Crystal	Symmetry	System	Functional	Remark	Volume [Å³ per atom]	experiment
BeSm3CrS7	P63	-	GGA-PBE	-	20.8	-
N8 Si3 Zr3	R3, #146	-	MACE-MPA-0+D3(BJ) (machine-learned potential)	-	11.6	-
aluminum nitride	P6₃/mmc, #194	-	PBEsol+D3	-	8.4	AlN (P63mc): volume 10.43 Å³/atom (diffraction)
Al3 As4 In2 N1	Cm, #8	-	MACE-MPA-0 (machine-learned potential)	-	22.6	-
tetragonal PTO	P4mm, #99	-0.5% biaxial strain in the (110) plane	PET-OMat-S (machine-learned potential)	doubtful: it relaxed to a cell whose proportions differ from the given one's by over 8%	13.9	unstrained PbTiO3 (P4mm): volume 12.67 Å³/atom (158 K, diffraction)
Al3Ga2N3As2	Cm	-	GGA-PBEsol	-	14.6	-
HfNbGe2Si2	C2	-	MACE-MPA-0 (machine-learned potential)	-	16.2	-
Cu1 Ge1 In2 O6	P6̄m2, #187	+1.2% biaxial strain in the (0001) plane	GGA-PBEsol	-	11.8	-
W2GeSiO8	C2/m	-	r²SCAN	-	9.8	-
GeSc2Se2Te2	Imm2	-	GGA-PBEsol	-	25.4	-
In2Al2P3As	Pm	-	GFN1-xTB (tight binding)	-	23.7	-
Ge1 Si3 Ti2 W2	Pmm2, #25	-2% biaxial strain in the (010) plane	revPBE	-	14.9	-
Ge1 N2 Si1	P3m1, #156	-	PBE+D3(BJ)	-	13.2	-
chromium(II,III) fluoride	C2/c, #15	-	GGA-PBE	-	13.3	volume 12.85 Å³/atom (diffraction)
strontium bromide iodide	P4/nmm, #129	at 0.5 GPa	LAK	-	38.7	-
antiperovskite Ca₃BiN	-	-	PBEsol+D3(BJ)	-	21.9	volume 23.36 Å³/atom (diffraction)
sodium arsenide	Fm3̄m, #225	-	GGA-PBEsol	-	22.3	Na3As (P63/mmc): volume 25.17 Å³/atom (diffraction)
Mg1 O4 Zn3	Cm, #8	-	GGA-PBE	-	12.3	-
In2 P1 Sb1	P3m1, #156	at 4 GPa	DFT-LDA	-	27.1	-
N1 O5 V1	P4/n, #85	-	PBE+U	-	13.2	-
B2 Fe1 Ni1	P2₁/m, #11	+0.75% uniaxial strain along [100]	GGA-PBEsol	-	7.7	-
Ge1 O8 Si1 Sn2	Cmm2, #35	+1.5% biaxial strain in the (010) plane	MACE-MPA-0 (machine-learned potential)	-	10.9	-
HfZrSi2O8	I-4m2	-	SevenNet-0 (machine-learned potential)	-	11.2	-
Cd1 Mn1 Te2	R3m, #160	no spin	GGA-PBE	-	28.9	-